## zinc-blende ZnS (space group F-43m)
RPBE results
calculated bandgap: 2.4 eV
measured: band gap 3.54 eV (β, 300 K)

## tetragonal AlHf2VO8 (space group I-4), neutral vanadium antisite on the Hf site (site 1 of 2), 24-site supercell
DFT-PBE results
total spin magnetic moment of the cell: 0.999 μ_B
maximum spin magnetic moment on a single atom: 0.848 μ_B

## CdHgTe2 (space group R3m)
DFT-r2SCAN results
cell parameter a: 4.645 Å
unit-cell parameter c: 22.74 Å

## TaWS2Se2 (space group P-6m2), Bi substituting for Se, 1 in 8
DFT (LDA) results
remark: doubtful
DOS within ~0.4 eV of EF: 0.464 states/eV per atom

## InGaSb2 (space group P3m1), (11-20) surface, 6.8 Å film
PBE+D3 results
calculated bandgap: 0.6 eV
measured: bulk Ga0.5In0.5Sb (alloy, F-43m): band gap 0.43 eV

## bismuth telluroiodide, Si_Bi defect in a sheet, +0.75% in-plane biaxial strain, 8.33% Si doping
DFT-HSE06 results
calculated gap between the highest occupied and lowest unoccupied levels: 0.916 eV
total spin magnetic moment of the cell: 1 μ_B
maximum spin magnetic moment on a single atom: 0.207 μ_B

## trigonal NbMoSSe3 (space group P3m1)
DFT-PBE results
remark: doubtful
DOS within ~0.4 eV of EF: 0.411 states/eV per atom

## HfTi2Co3Ge2Si (space group Pm)
DFT-r2SCAN results
DOS within ~0.4 eV of EF: 0.650 states/eV per atom

## monoclinic HfZrTi2S8 (space group P2/m), Sb_Ti defect (site 1 of 2), site fraction 1/4
PBE+D3(BJ) results
cell parameter a: 6.163 Å
b-axis lattice constant: 3.558 Å
unit-cell parameter c: 11.28 Å
⟨d⟩ from the doped site to its 6 NNs: 2.562 Å
change in cell volume per atom: 3.521 %

## orthorhombic NbMo (space group Cmmm), (100) surface plane, film thickness 11.3 Å
DFT-PBEsol results
remark: doubtful: it includes the strain energy of another functional's geometry
surface energy per unit area: 3.4 J/m^2

## vacancy-ordered double perovskite cesium hexachlorostannate (space group Fm-3m), (111) surface plane, film thickness 18.6 Å
DFT (LDA) results
surface energy per unit area: 0.2 J/m^2

## W6Mo (space group C2/m)
DFT-r2SCAN results
DOS within ~0.2 eV of EF: 0.419 states/eV per atom

## NaLiSn4As4 (space group P2/m)
DFT-PBE results
longitudinal wave velocity of the polycrystalline aggregate: 3.165 km s⁻¹
polycrystalline shear wave velocity: 1.659 km s⁻¹
θD from elastic constants: 187.4 K

## tetragonal ordered Hf0.2Ti0.8N (space group I4/m), (001) surface plane, film thickness 6.5 Å
DFT-PBE results
workfunction: 2.8 eV

## cubic SnPb3F8 (space group Pm-3m)
PET-MAD-S 1.6 (machine-learned potential) results
θD from elastic constants: 235.3 K

## monoclinic CoNi4 (space group C2/m), (001) surface plane, film thickness 10.5 Å
DFT-PBEsol results
average nearest-neighbor distance: 2.395 Å
film thickness measured between the outermost atomic centers: 9.178 Å
closest atom–atom distance: 2.364 Å

## monoclinic InGaAlP3 (space group Cm), (010) surface plane, film thickness 8.0 Å
PET-OMat-S (machine-learned potential) results
surface energy per unit area: 0.7 J/m^2

## orthorhombic W3GeSi5 (space group Fmm2)
DFT-r2SCAN results
cell parameter a: 4.574 Å
b-axis lattice constant: 13.72 Å
unit-cell parameter c: 7.862 Å

## trigonal platinum disulfide (space group P-3m1), two-dimensional crystal, 1-layer
DFT (LDA) results
calculated bandgap: 1.7 eV
measured: PtS2 (1T layered, P-3m1): band gap 1.03 eV (few layers, film, 3.8 nm, 77 K, STS)

## tetragonal ordered Hf0.5Ti0.5O2 (space group I-4m2), (100) surface plane, film thickness 5.9 Å
PBEsol+U results
calculated bandgap: 2.8 eV
measured: Hf0.5Ti0.5O2 (orthorhombic, Pbcn): optical gap 3.42 eV (film, as deposited, indirect allowed transition, XPS Hf:Ti 0.48:0.52, optical absorption)

## orthorhombic ordered Zr0.2Ti0.8N (space group Immm), (001) surface plane, film thickness 22.7 Å
DFT-PBEsol results
workfunction: 3.1 eV

## chalcopyrite silver gallium selenide
HSE06@PBE results
calculated bandgap: 1.1 eV
measured: band gap 1.74 eV (chalcopyrite, direct)

## CrTe (space group Fm-3m), (001) surface, 17.2 Å film
DFT-PBE results
surface energy per unit area: 0.3 J/m^2

## rhombohedral indium(III) telluride (space group R-3m), two-dimensional crystal, 1-layer
DFT-PBEsol results
DOS within ~0.2 eV of EF: 0.403 states/eV per atom